| formula | symmetry | system | functional | remark | result | experimental value |
|---|---|---|---|---|---|---|
| VScO4 | P2/c | - | HSE06 | - | calculated band gap 3.39 eV | VScO4 (I41/amd): optical gap 3.49 eV (77 K, lowest band of the luminescence excitation spectrum) |
| Zn4CdSe4Te | Imm2 | - | MACE-MPA-0+D3(BJ) (machine-learned potential) | - | lowest optical phonon frequency at Γ (imaginary shown as negative) 24.72 cm-1 | - |
| TlKO2 | R-3m | - | B3LYP | - | calculated band gap 2.28 eV | - |
| Sc4SbTe4 | C2/m | uniaxial strain ε = -2% along [001] | r2SCAN+D3(BJ)-ATM | - | volume per atom 27.2 Å^3/atom | - |
| MgLiNaS2 | P3m1 | - | PBEsol on HSE06 bands + SOC | - | electron mobility averaged over all directions at 300 K 107.6 cm2/V·s; 300 K electron mobility parallel to the basal plane 113.7 cm2/V·s; mobility of electrons parallel to the c axis at T = 300 K 95.32 cm2/V·s | - |
| Lu3NbO7 | Cmcm | - | HSE06 | - | heat of formation -3.40 eV per atom | - |
| dehydroxylated pyrophyllite (Al2Si4O11) | - | +1.5% [010] uniaxial strain, lateral dimensions fixed | HSE06+D3(BJ) | - | lowest optical phonon frequency at Γ (imaginary shown as negative) 92.87 cm-1 | - |
| AuTi4SiN2 | P-6m2 | - | r2SCAN+SOC | - | heat of formation -1.28 eV per atom | - |
| InMn4Nb | F-43m | - | HSE06 | - | volume per atom 18.0 Å^3/atom | - |
| InGaPSb | Pmm2 | - | HISS | - | volume per atom 26.6 Å^3/atom | - |
| SnGa2ZnAs4 | I-42m | - | TASK | - | calculated E_g (direct) 1.131 eV | - |
| ZnNiHf4 | Cmmm | at the lattice parameters of Hf4PdZn | HSE06 | - | density of electronic states g(E) within roughly 0.2 eV on either side of the Fermi level 0.335 states/eV per atom | - |
| Bi2Ca2RbCs | P4mm | - | BLYP | - | effective mass of electrons 0.16 mₑ | - |
| SnZnMgO4 | Imma | - | PET-OMat-S+D3(BJ) (machine-learned potential) | without LO-TO splitting | highest-frequency Γ mode without LO–TO splitting 627 cm-1 | - |
| CoLaC2 | Amm2 | - | PBEsol+DMFT | - | largest long-lived d-shell local moment in the paramagnetic state 0.137 μB; largest instantaneous d-shell moment m_inst 1.444 μB; ratio of the quasiparticle effective mass to the band mass 1.264 | - |
| rutile SnO2 | P42/mnm | -2.4% (100) biaxial strain | PET-OMat-S+D3(BJ) (machine-learned potential) | - | lowest optical phonon frequency at Γ (imaginary shown as negative) 140.4 cm-1 | - |